Task: estimate the DFT (PBE) result for ZrGeO4 (space group I-4m2).
Answer: cell volume per atom 13 A^3/atom
Measurements on ZrGeO4 (I41/a) find a volume of 10.41 Å³/atom (diffraction).